{"compound": "HgSbP(010) surface", "space_group": "C2, no. 5", "method": "r2SCAN+rVV10", "remark": "perhaps lowered by a distortion", "specific surface energy [J/m2]": 0.55}
{"compound": "ThMoSi2", "space_group": "Pnma, no. 62", "method": "r2SCAN, harmonic", "lowest Γ-point optical phonon frequency (r2SCAN, negative if imaginary) [cm-1]": 81, "max. phonon frequency at q = 0 (r2SCAN, without NAC) [cm-1]": 399, "lowest cell-doubling phonon frequency (r2SCAN, negative if imaginary) [cm-1]": 51, "frequency of the leading phonon instability in r²SCAN (negative, 0 if no mode is unstable) [cm-1]": 0, "highest lattice vibrational frequency from the r2SCAN meta-GGA [cm-1]": 418, "average phonon frequency (r2SCAN) [cm-1]": 222}
{"compound": "MgAl2GeN4", "space_group": "Pmn21", "method": "HSE06", "enthalpy of formation [eV/atom]": -1.06}
{"compound": "cubic strontium chloride", "method": "HSE06", "computed direct band gap [eV]": 6.82, "measured": "band gap 7.5 eV (Cl K and L2)"}